First-principles data

Ti39S40 (space group Cm, no. 8) by PBEsol => calculated E_gap 0.00 eV
Cd14TiTe16 (space group P-42m) by HSE06 => calculated E_gap 1.68 eV
Si39BC39As (space group Cm, no. 8) by r²SCAN => calculated E_gap 2.41 eV
Fe14Ca4O25 (space group P321, no. 150) by r2SCAN+U => calculated E_gap 1.37 eV
TiBaSe3 (space group Pnma, no. 62) by HSE06 => calculated E_gap 0.59 eV; vs measured: TiBaSe3 (P31c): band gap = 0.2 eV (lowest absorption edge in polarised infrared transmission)
MgPt (space group Pm-3m) by r²SCAN => calculated E_gap 0.00 eV
Mg5Sc10Zr2Te21Se3 (space group P3m1) by r2SCAN+rVV10 => calculated E_gap 0.40 eV
CsGa3F8 (space group P4/nmm) by HSE06 => calculated E_gap 4.75 eV
Mg26AgSe26At (space group Cm, no. 8) by HSEsol => calculated E_gap 2.66 eV
GaLiBr4 (space group I-4, no. 82) by DD-r2SCANH with spin-orbit coupling => calculated E_gap 6.61 eV
TcMo2TaSc17O36 (space group P1, no. 1) by HSE06 => calculated E_gap 2.31 eV
MgPtO4H2 (space group C2/m, no. 12) by HSE06 => calculated E_gap 3.60 eV
ZnCuAgSiS4 (space group I-4, no. 82) by HSEsol => calculated E_gap 2.38 eV
WNb11Ga3MnO36 (space group P1, no. 1) by HSE06 => calculated E_gap 3.08 eV
Sr4ThO10 (space group I4/m, no. 87) by HSE06 => calculated E_gap 3.08 eV
Ni3Ca2O8 (space group C2/m, no. 12) by r2SCAN+U => calculated E_gap 1.15 eV
Hf5Ir2Cu3AlSn4 (space group P1) by HSE06 => calculated E_gap 0.41 eV
Ti2Gd2O7 (space group Fd-3m, no. 227) by HSE06 => calculated E_gap 4.42 eV; vs measured: band gap = 3.5 eV (cubic pyrochlore)
Mg39PbO40 (space group C2/m, no. 12) by HSE06 => calculated E_gap 4.10 eV
CuSi2N3 (space group Cmc2_1, no. 36) by r2SCAN+rVV10 => calculated E_gap 2.11 eV
Ti6RhGa (space group Pm-3) by r²SCAN => calculated E_gap 0.00 eV
AlGaCa2O5 (space group Ima2, no. 46) by HSE06 => calculated E_gap 4.48 eV
LuKO2 (space group P6_3/mmc, no. 194) by HSE06 => calculated E_gap 5.51 eV
alpha-PbO2-type SiO2 by HSE06 => calculated E_gap 7.85 eV; vs measured: SiO2 (phase not stated): band gap = 9.0 eV (300 K)